Computed values

When rhombohedral ScNaTe2 (space group #160) (in the unit cell of ScAgTe2) is calculated with HSE06, the computed band gap is 1.80 eV. When unstrained ScNaTe2 (R-3m) is measured, the band gap is 1.2 eV (powder, optical absorption).
When tetragonal CsBe4P3 (space group #123) is calculated with r²SCAN, the harmonic mean of the directional hole effective masses is 0.332 m₀.